According to r²SCAN, ZnPbF6 in R-3 has a volume of 13.8 Å³ per atom. As measured, it has a volume of 13.86 Å³/atom (diffraction).
According to r²SCAN, WTiC in P-3m1 has a volume of 12.6 Å³ per atom.
According to GGA-PBEsol, beryllium telluride in P42/mnm has a volume of 23.2 Å³ per atom.
At the mBEEF level, ordered Ga0.5Sc0.5YN2 in Cm shows a volume of 12.9 Å³ per atom.
According to HSE, LaAu2Pb2 in I4/mmm has a volume of 26.7 Å³ per atom.
At the r²SCAN level, GaAl2B2Sb5 in R3m (-1.5% uniaxial strain along [0001]) shows a volume of 24.5 Å³ per atom.
According to BEEF-vdW, NbWMo4 in Cmmm has a volume of 16.3 Å³ per atom.
According to r²SCAN, ordered Mg0.5Zn0.5Te in R3m (+0.75% biaxial strain in the (0001) plane) has a volume of 31.4 Å³ per atom.
At the OFR2 level, CsRbTe in F-43m shows a volume of 53.4 Å³ per atom.
According to rVV10, ordered LuScS2Br1.5Cl0.5 in Fmm2 has a volume of 26.3 Å³ per atom.
According to r²SCAN, Li2GeMoN4 in I-4 (-1% biaxial strain in the (001) plane) has a volume of 11.7 Å³ per atom.
According to GFN1-xTB (tight binding), InGa2P2As in I-4m2 (+3.6% biaxial strain in the (001) plane) has a volume of 24.3 Å³ per atom.
At the PET-OMAD-S (machine-learned potential) level, PtIr2 in P-3m1 shows a volume of 14.4 Å³ per atom.
According to GGA-PBEsol, Mn4ZnAl in Cmmm has a volume of 11.2 Å³ per atom.
According to SevenNet-0+D3(BJ) (machine-learned potential), CaAgSeI in R-3m has a volume of 28.2 Å³ per atom.
At the optB88-vdW level, Sr2AsBr in C2/m shows a volume of 33.1 Å³ per atom.
At the r²SCAN level, MgGePAs in R3m shows a volume of 23.9 Å³ per atom.
According to DFT-LDA, CdBe4S2Se3 in Imm2 (+1.5% uniaxial strain along [010]) has a volume of 17.3 Å³ per atom.
According to WC, LaAgGa6 in P4/mmm has a volume of 19.5 Å³ per atom.
According to rev-vdW-DF2, delafossite CuAlO2 in R-3m has a volume of 10.1 Å³ per atom. As measured, it has a volume of 10.04 Å³/atom (diffraction).
At the PET-OMat-S (machine-learned potential) level, ordered Si0.875Ge0.125 in P-43m shows a volume of 20.8 Å³ per atom.
At the HSE06+D3(BJ) level, vanadium(IV) selenide in R3m shows a volume of 18.7 Å³ per atom.
According to GGA-PBEsol, Zr3B4 in Immm has a volume of 11.8 Å³ per atom.
According to SCAN+rVV10, NaInGeO4 in I-4 has a volume of 15.7 Å³ per atom.
According to r²SCAN, thorium nitride bromide in P4/nmm (remark: doubtful: it relaxed to a cell whose proportions differ from the given one's by over 8%) has a volume of 22.5 Å³ per atom.
At the MACE-MPA-0 (machine-learned potential) level, HfNbAsP in P-6m2 shows a volume of 17.9 Å³ per atom.
According to PET-MAD-S 1.6 (machine-learned potential), IrPt7 in Fm-3m has a volume of 15.2 Å³ per atom.
At the r²SCAN level, YCoSi in P4/nmm shows a volume of 17.3 Å³ per atom.
At the SCAN+rVV10 level, Ba2LaTaO6 in I4/m shows a volume of 16.0 Å³ per atom.
At the r²SCAN level, LaPt4Al3 in R-3m (+0.75% biaxial strain in the (11-20) plane) shows a volume of 17.9 Å³ per atom.
At the r²SCAN level, BaWF6 in Fm-3m (+2% uniaxial strain along [001]) shows a volume of 24.0 Å³ per atom.
At the r²SCAN level, SrHOI in P63mc (-2% biaxial strain in the (0001) plane) shows a volume of 22.1 Å³ per atom.